DFT results

At the r2SCAN+rVV10 level, orthorhombic HgCl<sub>2</sub> [Cmc2<sub>1</sub>] (at the lattice parameters of HgBr<sub>2</sub>) shows a theoretical smallest direct gap of 3.380 eV. Experiment gives unstrained HgCl2 (Pnma) an optical gap of 4.45 eV (300 K, optical absorption edge).
According to PBEsol, scheelite-type CaMoO<sub>4</sub> [I4<sub>1</sub>/a] has a shear modulus (Hill average) of 36.93 GPa, a Young's modulus (Hill average) of 96.44 GPa, an elastic constant C11 of 146.0 GPa, an elastic constant C12 of 65.69 GPa and an elastic constant C13 of 49.54 GPa. Measurements on it find a shear modulus of 40 GPa (tetragonal, single crystal, 298 K, Hill average of single-crystal constants, adiabatic, ultrasonic pulse), a Young's modulus of 103 GPa, a C11 of 144 GPa (powellite, single crystal, 298 K), a C12 of 66 GPa (tetragonal 4/m, single crystal) and a C13 of 44.6 GPa (single crystal).
At the PET-OMat-S (machine-learned potential) level, rhombohedral MgNi<sub>4</sub>Ga<sub>3</sub> [R-3m] shows a lowest optical phonon at the zone centre (negative if imaginary) of 67.53 cm⁻¹.
According to PBEsol, triclinic ordered Mg<sub>0.5</sub>Hg<sub>0.25</sub>Zn<sub>0.25</sub>Se<sub>0.25</sub>Te<sub>0.75</sub> [P1] has a formation energy of -0.60 eV/atom.
According to HSEsol, bcc Al (at a pressure of 10 GPa) has a theoretical band gap of 0.00 eV. In the lab, Al (Fm-3m) at ambient pressure shows a band gap of 0 eV (a metal, no gap).
At the r2SCAN level, LaNiPtSn2 [P4/nmm] shows a density of 9.793 g/cm³, a mean distance to the nearest neighbour of 2.732 Å, a lattice constant a of 4.560 Å, a lattice constant c of 10.28 Å and a mean distance from the Pt site to its 4 nearest neighbours of 2.695 Å.
At the TM level, orthorhombic Sr<sub>2</sub>CaMgCl<sub>8</sub> [Cmmm] (+1% isotropic strain within the (100) plane) shows a theoretical band gap of 4.90 eV.
At the r2SCAN level, orthorhombic Ba<sub>2</sub>Au<sub>3</sub>Ge [Imm2] shows a formation energy of -0.76 eV/atom.
According to PET-OMAD-S (machine-learned potential), monoclinic Ru<sub>3</sub>Pt<sub>2</sub>Ag [Cm] has a lowest optical phonon at the zone centre (negative if imaginary) of 73.58 cm⁻¹.
At the vdW-DF-cx level, orthorhombic Ba<sub>3</sub>SiAlSn<sub>2</sub> [Imm2] shows a density of states within about 0.2 eV of the Fermi level of 0.540 states/eV per atom.
At the MACE-MPA-0 (machine-learned potential) level, rhombohedral ordered Mg<sub>0.25</sub>Cd<sub>0.5</sub>Zn<sub>0.25</sub>Te [R3m] shows a volume of 34.5 Å³/atom.
At the HSE06 level, monoclinic CaPbHgO<sub>2</sub>Cl<sub>2</sub> [Cm] shows a bulk modulus of 44 GPa.
According to TM, cubic MnRhCoSi [F-43m] (-3% isotropic strain within the (001) plane) has a density of states within about 0.2 eV of the Fermi level of 0.272 states/eV per atom, a mean Fermi velocity of 5.636 10⁵ m/s, a spin polarisation near the Fermi level of 92.41 % and a largest spin moment on one atom of 3.299 μB.
At the r2SCAN level, orthorhombic ZrW<sub>3</sub>Si<sub>2</sub> [Fmm2] shows a density of 12.51 g/cm³, a mean distance to the nearest neighbour of 2.571 Å, a lattice constant a of 5.043 Å, a lattice constant b of 8.662 Å, a lattice constant c of 8.492 Å and a mean distance from the W site to its 15 nearest neighbours of 2.980 Å.
At the EAM (force field) level, FeCoPd4Ni5 [Cm] (+3% biaxial strain in the (001) plane) shows a volume of 12.9 Å³/atom.
At the HSE06 level, tetragonal URuSb<sub>2</sub> [P4/nmm] (remark: doubtful) shows a formation energy of -0.73 eV/atom.